Calculated properties

Task: estimate the r2SCAN result for FeCo$_{2}$P$_{6}$ in P2$_{1}$/c, No. 14.
Answer: net magnetization 0.00 μB per atom

Q: What does HSE06 give for Cd$_{2}$Mn$_{3}$O$_{8}$ in C2/m, No. 12?
A: The computed lowest direct bandgap is 3.28 eV.

Task: estimate the r2SCAN+rVV10 result for HgTlSi$_{7}$As in P3m1, No. 156.
Answer: net magnetization 0.00 μB per atom

Task: estimate the r2SCAN+rVV10 result for Cs2PdI2Cl4 in I4/mmm.
Answer: computed energy band gap 0.89 eV

Task: estimate the r2SCAN result for Ba$_{3}$Ce$_{4}$O$_{9}$ in R3, No. 146.
Answer: net magnetization 0.25 μB per atom

Task: estimate the r2SCAN result for K$_{2}$Co(CO$_{3}$)$_{2}$ in R$\bar{3}$m, No. 166.
Answer: ρ 3.24 g/cm3, E$_{compound}$ − E$_{competing}$ phases 8 meV per atom and atomisation energy per atom 5.18 eV per atom

Q: What does HSE06 give for NaBaSb in P$\bar{6}$2m, No. 189?
A: The computed energy band gap is 1.35 eV.

Q: What does r2SCAN+rVV10 give for CsK$_{2}$Bi in Fm$\bar{3}$m, No. 225?
A: The net magnetization is 0.00 μB per atom.

Task: estimate the r2SCAN result for CaNiSn in P2$_{1}$3, No. 198.
Answer: ρ 5.09 g/cm3, E$_{compound}$ − E$_{competing}$ phases 100 meV per atom, atomisation energy per atom 3.73 eV per atom and total density of states (TDOS) at E$_{F}$ 0.41 per eV per atom

Task: estimate the r2SCAN result for V$_{3}$Mo$_{2}$GaC$_{4}$ in P$\bar{6}$m2, No. 187.
Answer: bulk modulus B 265 GPa

Task: estimate the the learned potential PET-OMATPES result for Co$_{5}$H in I4/m, No. 87.
Answer: energy above the crystal of the most stable alternative structure found, with both relaxed and evaluated by a machine-learned potential -24 meV per atom

Task: estimate the r2SCAN+rVV10 result for Ni$_{3}$Be$_{2}$Sb$_{2}$ in R$\bar{3}$m, No. 166 (non-spin-polarized).
Answer: formation energy per atom -0.26 eV per atom

Task: estimate the PBE result for KGdO$_{2}$ in R$\bar{3}$m, No. 166.
Answer: shear elastic modulus 45 GPa and Young modulus 113 GPa

As measured, CuTaN2 (R-3m) has a band gap of 1.5 eV (delafossite, powder, diffuse reflectance).
Q: What does HSE06 give for delafossite copper tantalum nitride?
A: The computed energy band gap is 1.53 eV.

Q: What does PBE give for Li$_{10}$Mn$_{2}$O$_{7}$ in P$\bar{1}$, No. 2?
A: The maximum on-site magnetic moment is 3.44 μ_B, the saturation magnetic polarisation J$_{s}$ is 0.00 T and the energy of the lowest non-ferromagnetic order relative to the ferromagnetic state is -308 meV per magnetic atom.

As measured, Ba2CoSi2O7 (P-421m) has a volume of 14.85 Å³/atom (293 K, diffraction).
Task: estimate the PBEsol result for tetragonal Ba$_{2}$CoSi$_{2}$O$_{7}$.
Answer: atomic volume 15.0 A^3/atom

Q: What does r2SCAN give for Mn2NiPtSb2 in R3m?
A: The formation energy per atom is -0.48 eV per atom.

Q: What does r2SCAN+U with independent particles and HSE06's gap, at 589 nm give for Ni$_{7}$O$_{8}$ in Fm$\bar{3}$m, No. 225 (gap: HSE06, wavelength: 589, thickness: 500)?
A: The index of refraction at λ = 589 nm (if hν is below the direct bandgap) is 2.51 and the birefringence at 589 nm (if below the direct band gap) is 0.001.

Q: What does DD-r2SCANH with spin-orbit coupling give for PbCl2-type barium iodide?
A: The offset of the lowest direct gap above the band gap computed with DD-r²SCANH is 0.00 eV.

Q: What does r2SCAN give for Sc$_{3}$Cu$_{4}$Ge$_{4}$ in Immm, No. 71?
A: The net magnetization is 0.00 μB per atom.

Q: What does r2SCAN give for Na$_{2}$Mn(SO$_{4}$)F$_{2}$ in C2/m, No. 12?
A: The computed lowest direct bandgap is 3.62 eV.

Q: What does HSEsol give for Rb$_{2}$AgIrBr$_{6}$ in Fm$\bar{3}$m, No. 225?
A: The computed energy band gap is 1.51 eV.

Q: What does PBE give for Cs$_{2}$Pt (cesium platinide) in P4$_{2}$/mnm, No. 136?
A: The net magnetization is 0.00 μB per atom.

As measured, KN3 (I4/mcm) has a formation enthalpy of -0.33 kcal/mol.
Task: estimate the r2SCAN result for KN3 in R-3m.
Answer: formation energy per atom -0.13 eV per atom